Ti2Pd2SiGe [#11] (P = 8 GPa) was studied in r2SCAN meta-GGA, where its theoretical energy gap equals 0.0 eV.
Within HSE06 hybrid DFT, CuAl2PSe2 [#119] is found to have a ρ_calc of 3.967 g/cm^3, a mean distance to the closest neighbouring atom of 2.394 Å, a lattice parameter along the a axis of 3.895 Å, a cell length c of 16.91 Å and a mean bond length between the Se site and its 4 nearest neighbours of 2.421 Å.
Within GGA-PBEsol, Nb2Mo5 [#12] is found to have an atomic volume of 16 Å³ per atom.
Mn3WO6 [#148] (-1.5% [11-20] uniaxial strain) was studied in GGA-PBEsol (remark: not the ground state), where its maximum local spin moment equals 4.365 μB, its energy relative to the unstrained structure equals 1.088 meV/atom and its axial stress under uniaxial loading (tensile positive) equals -1.798 GPa. Experimentally, unstrained Mn3WO6 (Ni3TeO6-type, R3) has an ordered moment of 4.4 μB (for Mn, 5 K, neutron powder diffraction).